compound	symmetry	system	theory	remark	result	experiment
BaTiO3	Amm2	-2.4% biaxial strain in the (001) plane	DFT (PBEsol)	without LO-TO splitting	highest Γ-point phonon frequency 543 1/cm	unstrained BaTiO3 (Amm2): highest zone-centre phonon = 532 cm⁻¹ (Raman scattering)
hafnium germanate	Cmmm	cell parameters taken from HfSnO4	HSE06@PBE	-	computed band-gap energy 2.22 eV	-
Li2LuInO4	I-4m2	-	SevenNet-l3i5 (machine-learned potential)	-	bulk modulus K 94 GPa	-
WMoSe2Te2	P-6m2	(0001) biaxial strain, ε = -0.5%	MACE-MPA-0+D3(BJ) (machine-learned potential)	-	elastic strain energy 0.531 meV/atom; ⟨σ_∥⟩ (tension positive) -0.755 GPa	-
TiNbSi4	Amm2	-	DFT (PBEsol)	-	a 3.575 Å; b 3.523 Å; c-axis length 13.59 Å; theoretical density 4.910 g/cm^3; average distance from each atom to its closest neighbor 2.502 Å	-
cadmium cyanamide	R-3m	-	DFT (PBEsol)	-	mean atomic volume 13.1 Å3/atom	volume = 13.10 Å³/atom (diffraction)
Co3NiGe2	Pm	+1.5% [100]/[010] shear strain	DFT (PBEsol)	-	computed band-gap energy 0.00 eV	-
NaMgLaMoO6	F-43m	-	DFT (PBE)	-	mean atomic volume 12.2 Å3/atom	-
RhNiAl2	P4/mmm	+1.2% [001] uniaxial strain	PW91	-	D(E) averaged from about 0.2 eV below to about 0.2 eV above E_F 0.429 states/eV per atom; ⟨v_F⟩ 4.637 10⁵ m/s; elastic strain energy 0.642 meV/atom; σ (uniaxial, tension positive) 1.539 GPa	-
MoSiC2	P63mc	(0001) biaxial strain, ε = +1%	DFT (PBE)	-	elastic strain energy 3.101 meV/atom; ⟨σ_∥⟩ (tension positive) 4.325 GPa	-
WSSe	P3m1	-	DFT (PBE)	-	computed band-gap energy 0.79 eV	WSSe (P3m1): optical gap = 1.89 eV (film, 1 layer, 4 K, reflectance contrast and photoluminescence)
Cd5S3Se2	R3m	under 2 GPa	DFT (PBEsol)	-	mean atomic volume 25.3 Å3/atom	-
MoHfS4	P-6m2	-	rVV10	-	elastic stiffness constant C33 51.65 GPa; elastic stiffness constant C44 7.25 GPa; ν (Hill average) 0.301	-
thallium iodide	-	ultrathin sheet, in-plane ε_xx = ε_yy = +2%	DFT (PBE)	without LO-TO splitting	highest Γ-point phonon frequency 87 1/cm	-
ZrMoS2	Pmm2	-	MACE-MPA-0 (machine-learned potential)	-	bulk modulus K 178 GPa	-
Fe3Ta4O13	Cm	-	PBE+U	-	maximum atom-resolved spin moment 3.700 μB	-